S2 Sc2 Se1 (space group C2/c); r2SCAN+rVV10; bulk modulus B0: 84 GPa
Al1 Au2 Ca1 (space group Pnma); r2SCAN; bulk modulus B0: 78 GPa
Zr3Co5Ni16 (space group P-43m); r2SCAN; bulk modulus B0: 191 GPa
Fe1 O5 V2 (space group P1̄); r2SCAN+U; bulk modulus B0: 126 GPa
Ba2 Ge1 (space group Pnma); r2SCAN; bulk modulus B0: 24 GPa
Co3Zn4 (space group R-3m); r2SCAN; bulk modulus B0: 133 GPa
CaV₂O₆ (calcium metavanadate) (space group Cmce); r2SCAN+rVV10; bulk modulus B0: 35 GPa; vs lab value: CaV2O6 (C2/m): bulk modulus 49.1 GPa (powder, high-pressure synchrotron X-ray diffraction)
Al1 C4 V4 (space group I4/m); r2SCAN; bulk modulus B0: 237 GPa